Computed values

lanthanum titanium trioxide (LaTiO3) (R-3c, No. 167) / SCAN / density of states within about 0.2 eV of the Fermi energy: 0.448 states/eV per atom
IrPtNi6Si8 (Pm), -2.4% biaxial strain in the (001) plane / PET-OMat-S (machine-learned potential) / average volume per atom: 12.6 Å^3/atom
NbMnSb2 (P-3m1, No. 164) / PET-OMat-S (machine-learned potential) / average volume per atom: 21.0 Å^3/atom
Nb2TaZrN4 (Pmm2, No. 25), (001) in-plane biaxial strain of -1.2% / SevenNet-l3i5 (machine-learned potential) / energy relative to the unstrained structure: 4.949 meV per atom / average in-plane stress (tensile positive): -5.958 GPa
calcium ruthenium trioxide (CaRuO3) (Pm-3m, No. 221), constrained to the SrRuO3 lattice / DFT (PBE) / net magnetization: 0.43 μB/atom
GaInP2 (P3m1, No. 156), (0001) in-plane biaxial strain of +1.5% / DFT (PBE) / effective mass of electrons: 0.17 m_0; vs observed: GaInP2 (alloy, F-43m): electron mass = 0.092 m_e (film, optically detected cyclotron resonance)
Al2PAs (R3m, No. 160), (0001) in-plane biaxial strain of -3% / PET-OMat-S (machine-learned potential) / energy relative to the unstrained structure: 21.71 meV per atom / average in-plane stress (tensile positive): -5.467 GPa
ScGa5N6 (Cm, No. 8) / GFN1-xTB (tight binding) / average volume per atom: 12.3 Å^3/atom